Lattice constant c: theory against experiment

### 2H-SnS2 (P-3m1)
| source | value | notes |
|---|---|---|
| PBE | 6.976 Å | calculated |
| SCAN | 6.161 Å | calculated |
| r2SCANh | 6.276 Å | calculated |
| HSE06 | 6.786 Å | calculated |
| r2SCAN | 6.275 Å | calculated |
| optB88-vdW | 5.908 Å | calculated |
| PBEsol | 6.071 Å | calculated |
| PBE0 | 6.807 Å | calculated |
| lab | 5.893 Å | trigonal layered, single crystal, single-crystal XRD |

### Cs2SrV4O12 (P4/mmm)
| source | value | notes |
|---|---|---|
| r2SCAN | 5.629 Å | calculated |
| PBEsol | 5.581 Å | calculated |
| PBE | 5.671 Å | calculated |
| PBE+U | 5.708 Å | calculated |
| lab | 5.58 Å | diffraction |
| lab | 5.578 Å | diffraction |

### BaTi2As2O (P4/mmm)
| source | value | notes |
|---|---|---|
| PBE | 7.395 Å | calculated |
| PBEsol | 7.235 Å | calculated |
| lab | 7.272 Å | powder |

### CeTiGe (I4/mmm)
| source | value | notes |
|---|---|---|
| PBEsol | 15.75 Å | calculated |
| lab | 15.909 Å | polycrystal, X-ray powder diffraction |

### Ta2Mo2O11 (R-3m)
| source | value | notes |
|---|---|---|
| PBE+D3(BJ) | 25.36 Å | calculated |
| lab | 25.151 Å | 296 K, powder X-ray diffraction |

### Sr2TiO3F2 (P4/nmm)
| source | value | notes |
|---|---|---|
| r2SCAN | 15.69 Å | calculated |
| HSE06 | 15.78 Å | calculated |
| lab | 15.566 Å | 295 K, powder XRD |
| lab | 15.51 Å | X-ray and neutron powder diffraction |

### YTiSi (P4/nmm)
| source | value | notes |
|---|---|---|
| r2SCAN | 7.56 Å | calculated |
| PBE | 7.59 Å | calculated |
| PBEsol | 7.506 Å | calculated |
| lab | 7.543 Å | powder X-ray diffraction |

### Ruddlesden–Popper NaPrTiO4
| source | value | notes |
|---|---|---|
| PBEsol | 12.9 Å | calculated |
| lab | 12.94 Å | single crystal, single-crystal X-ray diffraction |

### K2H6PbO6 (R-3)
| source | value | notes |
|---|---|---|
| HSE06 | 12.46 Å | calculated |
| r2SCAN | 12.82 Å | calculated |
| lab | 12.998 Å | single crystal, single-crystal X-ray diffraction |
| lab | 12.975 Å | diffraction |

### Mo3TlSe3 (P63/m)
| source | value | notes |
|---|---|---|
| PBEsol | 4.471 Å | calculated |
| lab | 4.482 Å | Tl2Mo6Se6 type, single crystal, X-ray diffraction |
| lab | 4.5 Å | Tl2Mo6Se6 type, X-ray diffraction |
| lab | 4.494 Å | hexagonal quasi-1D chain structure, X-ray diffraction |

### Fe2TeO6 (P42/mnm)
| source | value | notes |
|---|---|---|
| PBE+U | 9.212 Å | calculated |
| PBEsol | 8.976 Å | calculated |
| r2SCAN | 9.093 Å | calculated |
| lab | 9.092 Å | diffraction |
| lab | 9.081 Å | powder, diffraction |

### EuTl2 (P63/mmc)
| source | value | notes |
|---|---|---|
| PBEsol | 7.781 Å | calculated |
| lab | 7.964 Å | diffraction |